Calculated properties

strontium yttrium fluoride (SrY2F8) (C2/m, monoclinic)
functional: r2SCAN
shear modulus: 40 GPa
Young's modulus: 103 GPa

As1 Cu1 S1 (Pbcn, orthorhombic)
functional: HSE06
computed band gap: 0.9 eV

strontium yttrium oxide (Sr3Y2O6) (I4/mmm, tetragonal)
functional: r2SCAN
net moment: 0.0 μB/atom

lithium manganese fluoride (Li2MnF5) (C2/c, monoclinic)
functional: r²SCAN+U
energy of formation: -3.0 eV/atom

Se2 Te1 Zn3 (Cc, monoclinic)
functional: HSEsol
computed band gap: 2.2 eV

double perovskite Ba2ZnMoO6
functional: r2SCAN
computed band gap: 2.6 eV

nickel tin antimonide (NiSnSb) (Pmn2_1, orthorhombic)
functional: r2SCAN
density: 7.95 g/cm³
energy above competing phases: 36 meV/atom
cohesive energy: 3.63 eV/atom
states at Fermi level: 0.29 per eV per atom

Ba-Sn compound BaSn (Cmcm, orthorhombic)
functional: r2SCAN
density: 5.32 g/cm³
energy above competing phases: -60 meV/atom
cohesive energy: 3.49 eV/atom
states at Fermi level: 0.25 per eV per atom

praseodymium erbium sulfide (PrEr3S6) (P2_1/m, monoclinic)
functional: HSE06
volume: 23 Å³/atom

FePt2Be (I4/mmm), double counting: fixed, bands: pbesol, kelvin: 600
functional: PBEsol+DMFT at 600 K with a fixed double counting, paramagnetic
paramagnet's gap by DMFT: 0.0 eV
lasting local moment by DMFT: 2.75 μB
instantaneous local moment by DMFT: 2.904 μB

Ga4 O8 Si1 (C2/m, monoclinic)
functional: derived from the RPA on the volume (on r²SCAN's orbitals)
density by the RPA: 5.312 g/cm³

scandium iron germanide (Sc4Fe4Ge7) (I4/mmm, tetragonal)
functional: r2SCAN
net moment: 0.0 μB/atom

lithium calcium ruthenium oxide (LiCa3RuO6) (R-3c, rhombohedral)
functional: r2SCAN
shear modulus: 64 GPa
Young's modulus: 161 GPa

MgAuSb (F-43m)
functional: r2SCAN
bulk modulus: 79 GPa

Fe13Rh3 (P4/mmm), (211) surface
functional: r2SCAN
surface energy: 2.6 J/m2

SrAl2Se4 (Cccm)
functional: r2SCAN
density: 4.00 g/cm³
energy above competing phases: -80 meV/atom
cohesive energy: 4.20 eV/atom

Ca1 O6 Ru1 Sr1 Y1(001) (Pc, monoclinic)
functional: r2SCAN
surface energy: 1.2 J/m2

S1 Sb2 Se2 (R-3m, rhombohedral)
functional: r²SCAN+rVV10
bulk modulus: 36 GPa

SrBi2O6 (P-31m)
functional: r2SCAN
volume: 16 Å³/atom
observed: volume 15.77 Å³/atom (diffraction)

cerium aluminum silicide (CeAl2Si2) (P-3m1, trigonal)
functional: r2SCAN
energy of formation: -0.4 eV/atom

copper iron gallium telluride (CuFe2GaTe4) (I-42m, tetragonal)
functional: UppASD on a fit to orders in HSE06
Néel temperature that the spin dynamics takes: 326 K
width of the highest magnons' line at 300 K: 3.3 THz

barium calcium germanide (BaCaGe) (Pnma, orthorhombic), (101) slab
functional: r2SCAN
surface energy: 0.6 J/m2

S1 Te7 Zn8 (F-43m, cubic)
functional: HSE06
computed band gap with spin-orbit coupling: 1.39 eV

Fe-Al compound FeAl5 (I4/mcm, tetragonal)
functional: r2SCAN
density: 3.37 g/cm³
energy above competing phases: 53 meV/atom
cohesive energy: 3.87 eV/atom
states at Fermi level: 0.32 per eV per atom

orthorhombic SiSe2
functional: r²SCAN+rVV10
volume: 28 Å³/atom
observed: volume 28.28 Å³/atom (diffraction)

lanthanum silver niobium oxide (LaAgNb2O7) (I-4m2, tetragonal)
functional: r2SCAN
volume: 15 Å³/atom
observed: LaAgNb2O7 (I41/acd): volume 14.63 Å³/atom (diffraction)

wurtzite-derived BeSiN2(320)
functional: r²SCAN+rVV10
remark: may be polar
surface energy: 3.0 J/m2

YNi3Si3 (I4/mmm)
functional: r2SCAN
density: 6.11 g/cm³
energy above competing phases: 3 meV/atom
cohesive energy: 5.33 eV/atom
states at Fermi level: 0.36 per eV per atom

nickel indium oxide (NiInO3) (Pnma, orthorhombic)
functional: HSE06
largest atomic moment: 0.94 μB
magnetisation: 0.00 T
lead of parallel spins over the best other order: -4 meV per magnetic atom

magnesium indium germanide (MgIn2Ge2) (P-3m1, trigonal)
functional: r2SCAN
net moment: 0.0 μB/atom

hexagonal Fe2P
functional: r2SCAN
net moment: 1.0 μB/atom
observed: saturation moment per atom 0.9567 μB (hexagonal Fe2P type, magnetisation)

calcium lead antimonide (CaPb2Sb2) (R-3m, rhombohedral)
functional: r²SCAN+rVV10
density: 7.08 g/cm³
energy above competing phases: -43 meV/atom
cohesive energy: 3.30 eV/atom
states at Fermi level: 0.04 per eV per atom